| compound | symmetry | case | functional | remark | result | measured |
|---|---|---|---|---|---|---|
| Ti$_{12}$Co$_{14}$Al$_{33}$ | P4/mmm, no. 123 | - | r2SCAN meta-GGA | - | density 4.69 g/cm³; energy above competing phases 22 meV/atom; states at Fermi level 0.44 per eV per atom | - |
| Ca$_4$LaAsTe$_4$ | I4/m, no. 87 | - | r2SCAN+rVV10 | - | net moment 0.00 μB per atom | - |
| Mg$_3$SeS$_2$ | Immm, no. 71 | - | DD-r2SCANH with spin-orbit coupling | - | computed band gap 4.02 eV | - |
| (H$_3$O)$_2$(N$_2$O$_5$)(NO$_3$)$_2$ | P$\bar{1}$, no. 2 | - | derived from HSE06, and from the study of self-trapping (r2SCAN+rVV10, with the carrier's self-interaction removed), with any spin-orbit correction | - | computed band gap, with any spin-orbit shift, less the depth of the self-trapped hole's level 2.41 eV | - |
| La2In3Pb5 | Cmmm | (010) surface | r2SCAN meta-GGA | - | work function 4.17 eV | - |
| ThTiN2 | Pnma | dilute O solute | r2SCAN meta-GGA | - | heat of solution of O on N's site -5.21 eV; heat of solution of O on N's site at saturation 0.82 eV; change of volume by one atom of O on N's site 0.0 Å³ | - |
| CsCl-type RhZn (110) surface | - | - | RPA, on RPBE's structures | - | adsorption energy of OH in the RPA 0.11 eV | - |
| Ta4Hg2GaC2 | P63/mmc | - | r2SCAN meta-GGA | - | volume 15.6 Å³ per atom | - |
| Ti$_2$VO$_5$ (100) surface | Cmcm, no. 63 | - | r2SCAN meta-GGA | - | surface energy 0.99 J/m² | - |
| H$_4$Si$_3$O$_4$ | P2$_1$, no. 4 | - | r2SCAN+rVV10 | - | density 1.92 g/cm³; energy above competing phases 37 meV/atom; cohesive energy 4.83 eV/atom | - |
| ZrTa$_2$C$_2$ | R$\bar{3}$m, no. 166 | - | r2SCAN meta-GGA | - | density 11.73 g/cm³; energy above competing phases -9 meV/atom; cohesive energy 8.20 eV/atom; states at Fermi level 0.19 per eV per atom | - |
| NiAsSe | Pmn2$_1$, no. 31 | - | r2SCAN+rVV10 | - | shear modulus 54 GPa; Young's modulus 141 GPa | - |
| SmIrIn (0001) surface | P6$_3$mc, no. 186 | - | RPBE | - | adsorption energy of C by RPBE 2.50 eV | - |
| Al3VO6 | P-1 | (10-2) surface | r2SCAN+U | - | surface energy 1.69 J/m² | - |
| AuHf$_2$(PO$_4$)$_3$ | R$\bar{3}$c, no. 167 | - | r2SCAN meta-GGA | - | net moment 0.00 μB per atom | - |
| TiVRu$_2$ | Fm$\bar{3}$m, no. 225 | - | r2SCAN meta-GGA | - | largest atomic moment 0.67 μB; magnetisation 0.00 T; size of the spin polarisation at Fermi level 0.00 %; lead of parallel spins over the best other order -12 meV per magnetic atom | - |
| SrLa$_2$O$_4$ | R$\bar{3}$m, no. 166 | - | r2SCAN+rVV10 | - | volume 16.7 Å³ per atom | - |
| ReIrAl$_3$ | P4/mmm, no. 123 | - | r2SCAN meta-GGA | - | volume 13.9 Å³ per atom | - |
| Ca$_6$Cd$_2$As$_2$S$_5$ | R$\bar{3}$m, no. 166 | - | r2SCAN meta-GGA | - | density 3.63 g/cm³; energy above competing phases 36 meV/atom; cohesive energy 4.20 eV/atom | - |
| Nb$_2$PtTe$_4$ (001) surface | C2/m, no. 12 | - | r2SCAN meta-GGA | - | surface energy 0.39 J/m² | - |
| Hf$_{32}$Pb$_{16}$O | I$\bar{4}$2m, no. 121 | NSP calculation | r2SCAN meta-GGA | - | energy of formation -0.23 eV per atom | - |
| Ti$_3$Pd$_2$AuBN$_2$ | P$\bar{3}$m1, no. 164 | - | r2SCAN meta-GGA | - | density 9.16 g/cm³; energy above competing phases 97 meV/atom; cohesive energy 5.71 eV/atom; states at Fermi level 0.43 per eV per atom | - |
| Ta2Ge3Si | P3112 | - | r2SCAN meta-GGA | - | volume 15.6 Å³ per atom | - |
| CsK2Pd4Sn2 | Fmm2 | - | DFT (PBEsol) | - | bulk modulus 16 GPa | - |
| Na7EuBe8SiO4(AsO4)7 | I-4 | - | r2SCAN meta-GGA | - | shear modulus 40 GPa; Young's modulus 100 GPa | - |
| Cd$_4$Si$_2$O$_7$F$_2$ | P2$_1$/c, no. 14 | - | HSE06 hybrid DFT | - | computed least direct gap 3.83 eV; computed band gap with spin-orbit coupling 3.75 eV; density 5.50 g/cm³; energy above competing phases 10 meV/atom | - |
| cesium arsenide (10$\bar{1}$0) surface | P6$_3$cm, no. 185 | - | r2SCAN+rVV10 | - | surface energy 0.27 J/m² | - |
| Ge11Se20F4 | P-4 | - | the Wannier-Mott model (on r2SCAN's masses and permittivity) | by the Wannier-Mott model | computed binding energy of the exciton that the optical gap counts 0.22 eV | - |
| NiFe2(PO4)2 | P21/c | neutral O vacancy, O-rich | r2SCAN+U | - | defect formation energy 4.88 eV | - |
| Rb2HfTe3 | P21/c | - | r2SCANh | - | volume 39.4 Å³ per atom | - |
| Y$_3$Pd$_3$Ga$_8$ (001) surface | Immm, no. 71 | - | RPBE | - | adsorption energy of H by RPBE -0.13 eV | - |
| cubic scandium oxide | Ia$\bar{3}$, no. 206 | - | HSE06 hybrid DFT | - | computed least direct gap 5.72 eV; density 3.86 g/cm³; energy above competing phases -975 meV/atom | band gap = 6.3 eV, density = 3860 kg/m³ (cubic) |